Calculated properties

According to SevenNet-0 (machine-learned potential), Li4Ag2ZnGe (R3m) (+0.75% uniaxial strain along [0001]) has a volume of 15.9 Å3/atom.
At the PBE+U level, zinc nickel oxide (ZnNi₂O₄) (I4₁/a) shows a volume of 10.2 Å3/atom.
According to LDA, WMoCSi (Pmm2) (-0.5% biaxial strain in the (100) plane) has a volume of 12.4 Å3/atom.
As measured, unstrained K2SiF6 (Fm-3m) has a volume of 14.99 Å³/atom (diffraction). At the PET-OMat-S (machine-learned potential) level, cubic K₂SiF₆ (+0.8% [001] uniaxial strain) shows a volume of 15.7 Å3/atom.
Experiment gives unstrained Na2Si2O5 (P21/c) a volume of 13.64 Å³/atom (diffraction). According to LDA, Na2Si2O5 (P4/mmm) (-1% biaxial strain in the (100) plane) has a volume of 9.3 Å3/atom.
According to MACE-MPA-0 (machine-learned potential), Cu2SSe (P3m1) has a volume of 18.7 Å3/atom.
At the PBE+D3(BJ) level, TaMo3S8 (Pmm2) (-1.6% uniaxial strain along [001]) shows a volume of 17.4 Å3/atom.
According to SevenNet-l3i5 (machine-learned potential), barium cobalt nickel selenide (Ba₂CoNiSe₄) (P4mm) has a volume of 24.7 Å3/atom.
At the LDA level, potassium tin selenide (K₂Sn₂Se₅) (C2/c) shows a volume of 28.2 Å3/atom.
When Ag2CO3 (P21/m) is measured, the volume is 12.57 Å³/atom (diffraction). At the PBEsol level, Ag₂CO₃ (P2₁/m) shows a volume of 12.3 Å3/atom.
According to PBEsol, barium strontium titanium oxide (BaSrTi₂O₆) (P4/mmm) has a volume of 12.2 Å3/atom.
Experiment gives NiAl (Pm-3m) a volume of 11.96 Å³/atom (diffraction). According to EAM (force field), the Ni-Al compound NiAl (R3̄m) (remark: doubtful: it relaxed to a cell whose proportions differ from the given one's by over 8%) has a volume of 13.8 Å3/atom.